First-principles data

At the HSE06 level, Ca$_2$Y$_2$BeN$_4$ (space group I4/mmm) shows a computed band gap of 1.59 eV.
At the HSE06 level, GaS (space group R$\bar{3}$m) shows a computed band gap of 2.39 eV. Measurements on GaS (3-layer polytype, R-3m) find a band gap of 2.55 eV (film, room-temperature photoluminescence).
At the r2SCAN level, Lu$_2$NbO$_5$(OH) (space group P1) (treated as non-magnetic) shows a computed band gap of 3.86 eV.
According to GW (G0W0 from r2SCAN), SrHfV$_2$O$_8$ (space group C2/m) has a computed band gap of 5.32 eV.
At the GW (G0W0 from r2SCAN) level, BaGa$_2$SnSe$_6$ (space group P1) (start: r²SCAN) shows a computed band gap of 2.89 eV. In the lab, BaGa2SnSe6 (trigonal, R3) shows a band gap of 1.95 eV.
At the HSE06 level, brown phase BaNd$_2$CuO$_5$ (remark: 4f levels left out) shows a computed band gap of 3.59 eV.
According to HSE06, layered LiFeO$_2$ (space group R$\bar{3}$m) has a computed band gap of 2.59 eV.
At the HSE06 level, Lu$_4$Cu$_6$S$_9$ (space group P$\bar{1}$) shows a computed band gap of 2.12 eV.